DFT results

| Crystal | Space group | Case | expt. | Method | Remark | Result |
|---|---|---|---|---|---|---|
| η-AuSn4 | Ccce, #68 | -2.25% isotropic strain within the (001) plane | unstrained AuSn4 (Aea2): volume 24.84 Å³/atom (diffraction) | r2SCAN | - | volume 24.7 Å³/atom |
| B2 CoHf | - | - | formation enthalpy -85.7 kJ/mol, or -0.444 eV per atom (by direct synthesis calorimetry) | PET-OMat-S (machine-learned potential) | not the ground state | energy of formation -0.40 eV/atom |